TM run on ZrIrCo4 (F-43m), neutral Ir vacancy, 24-atom cell, from the pure elements finished: formation energy E_f = 3.13 eV
optB88-vdW run on HgZn2S2Se (R3m), As substituting for S (next to 4 Zn), 1 in 8 finished: theoretical ε(lowest unoccupied) − ε(highest occupied) = 0.000 eV
r2SCAN+SOC run on IrGe4 (Ccce) finished: theoretical Eg = 0.00 eV
r2SCAN run on Pd13Te3 (Fd-3m), P substituting for Te (site 1 of 2), 1 in 6 finished: substitutional energy = -0.88 eV
PBEsol run on ilmenite ZnSnO3(10-11) surface, 17.5 Å film finished: electron affinity (EA) = 5.52 eV
PET-OMat-S (machine-learned potential) run on Ti3MoC3N (R3m), (11-20) surface, 4.5 Å film finished: γ_surf = 3.05 J/m^2
PBEsol+DMFT run on half-Heusler VCoGe finished: long-time d-shell moment in the paramagnet (maximum over sites) = 0.022 Bohr magnetons, maximum short-time (τ = 0) d-shell moment = 1.847 Bohr magnetons
HSE06 run on Ca3Mg7In4 (P-1) finished: density of states N(E) averaged over approximately EF ± 0.4 eV = 0.386 states/eV per atom
r2SCAN run on Sc4PtCu2Al (R-3m), (11-20) surface, 4.6 Å film finished: WF = 3.41 eV
LDA run on CaIrIn4(001) surface (Pmma), 22.3 Å film (remark: doubtful: it includes the strain energy of another functional's geometry) finished: γ_surf = 1.13 J/m^2
r2SCAN run on GeBi2Te4 (R-3m), Pt substituting for Ge, 1 in 4 finished: net spin magnetic moment per cell = 2 Bohr magnetons, largest single-site spin moment (m_max) = 0.594 Bohr magnetons
r2SCAN run on Ti2Nb8Ge3Si3 (P1), neutral Ge antisite on the Nb site (site 2 of 4), 32-atom cell finished: density of states N(E) averaged over approximately EF ± 0.4 eV = 0.591 states/eV per atom
TM run on Sn5Se6 (C2/m) finished: density of states N(E) averaged over approximately EF ± 0.4 eV = 0.395 states/eV per atom
r2SCAN run on InAl3P2As2 (P1) finished: a-axis lattice constant = 4.011 angstrom, unit cell dimension b = 6.952 angstrom, c-axis lattice parameter = 6.969 angstrom
PBEsol run on LaTlSSe(11-20) surface (R3m), 4.3 Å film finished: γ_surf = 0.49 J/m^2
HSE06 run on Pt4Se3S (P-1) finished: ΔEf = -0.52 eV/atom
r2SCAN run on Sc6CoAg2 (Amm2), Y at the Sc position (site 2 of 4), 1 in 18 (remark: doubtful: the cells may differ in a second way, such as a distortion that only some of them made, so their differences needn't come from the stated change) finished: substitutional energy = 0.13 eV
HSE12s run on Ta3V2Mo3 (Immm) finished: theoretical Eg = 0.00 eV
PET-MAD-S 1.6 (machine-learned potential) run on Ti6ZnTe2 (P-62m) finished: modulus of rigidity (Hill average) = 52.21 GPa, Young's modulus (Voigt–Reuss–Hill average) = 136.5 GPa, stiffness matrix element C11 = 194.2 GPa, stiffness matrix element C12 = 93.84 GPa, stiffness matrix element C13 = 81.83 GPa, stiffness matrix element C33 = 166.3 GPa
HSE06 run on InGaAs2(11-20) surface (R-3m), 7.7 Å film finished: WF = 4.77 eV
PBEsol run on Na2CrO4(100) surface (I-42m), 11.0 Å film finished: γ_surf = 0.27 J/m^2
LDA run on BaRh2Si9 (P-1), neutral Rh vacancy defect (site 1 of 2), 48-atom cell, from the pure elements (remark: doubtful: it includes the strain energy of another functional's geometry) finished: formation energy E_f = 4.31 eV
LDA run on TiS2 (C2/m), two-dimensional structure, 4 layers finished: energy of cleavage = 0.37 J/m^2
r2SCAN+rVV10 run on montroydite (HgO) finished: unit cell dimension b = 5.482 angstrom, c-axis lattice parameter = 3.519 angstrom; vs experiment: a = 6.613, b = 5.521, c = 3.522 Å (diffraction, on the paper's own axes)